First-principles data

We ran HSEsol on a (11-20)-oriented surface of TlCdSbCl6 [P312] (3.4 Å thin film) and found that its electron affinity is 4.14 eV. When a (10-10)-oriented surface of LiRhS2 [P-3m1] (12.4 Å thin film) is calculated with HSE06, the electron affinity is 4.92 eV. When a (100)-oriented surface of SnSe [I4/m] (11.4 Å thin film) is calculated with GGA-PBEsol, the electron affinity is 4.01 eV. In the lab, SnSe (orthorhombic (GeS-type, Pnma)) shows an electron affinity of 4.03 eV ((100) face, photoemission plus optical absorption). When the (001) surface of SnGe2 [I41/amd] (13.5 Å film, hydrogen-capped) is calculated with LDA, the electron affinity is 3.79 eV. We ran HISS on a (11-20)-oriented surface of CdHg2Zn2Se5 [R3m] (6.3 Å thin film) and found that its electron affinity is 3.98 eV. We ran r²SCAN on a (100)-oriented surface of CsCNSe [Pnma] (12.1 Å thin film) and found that its electron affinity is 1.14 eV. When a (010)-oriented surface of RhAsP [P21/c] (11.8 Å thin film) is calculated with HSEsol, the electron affinity is 5.00 eV. We ran r²SCAN on a (11-20)-oriented surface of PbCdSnS3 [P3m1] (8.1 Å thin film) and found that its electron affinity is 3.24 eV. We ran HISS on a (100)-oriented surface of K2PdS2 [Pbam] (13.6 Å thin film) and found that its electron affinity is 2.64 eV. We ran r²SCAN+rVV10 on a (110)-oriented surface of LaOH [F-43m] (6.0 Å thin film) and found that its electron affinity is 1.08 eV. We ran GGA-PBEsol on the (10-11) surface of BaZn2Sb2 [P-3m1] (10.5 Å film) and found that its electron affinity is 3.51 eV. We ran TASK on a 2D slab of CdAt2 [R-3m] (2-layer slab) and found that its electron affinity is 3.18 eV.